## bcc indium, (1 1 1) surface, 4.3 Å film
DFT-LDA results
remark: doubtful: it includes the strain energy of another functional's geometry
surface energy: 0.7 J m⁻²
experimental value: In (phase not stated): mean surface energy 0.674 J/m² (high temperature, printed temperature unit doubtful)

## wurtzite cadmium sulphide, (11-20) surface, 10.3 Å film
HSE06@PBE results
ionization potential (IP): 6.7 eV
experimental value: CdS (P63mc): ionisation energy 7.26 eV (photoemission)

## TaW2MoN4 (tantalum tungsten molybdenum nitride) (P3m1)
GGA-PBEsol results
D(E) averaged from about 0.4 eV below to about 0.4 eV above EF: 0.664 states/eV per atom

## Si3CGe2 (I-4m2)
r²SCAN results
D(E) averaged from about 0.4 eV below to about 0.4 eV above EF: 0.081 states/eV per atom

## perovskite magnesium metagermanate (Pnma), (0 0 1) surface, 7.4 Å film
DFT-LDA results
conduction band minimum below the vacuum level: 5.2 eV

## antimony triselenide (Sb2Se3), 2D slab
optB88-vdW results
ionization potential (IP): 5.7 eV

## intermetallic CuNi3Al4 (Im-3m)
EAM (force field) results
mean atomic volume: 13 Å3/atom

## CaF2-type cobalt disilicide, (1 1 1) surface, 6.2 Å film
GGA-PBEsol results
⟨dNN⟩: 2.275 Å
geometric slab thickness excluding atomic radii: 4.413 Å
minimum interatomic distance: 2.269 Å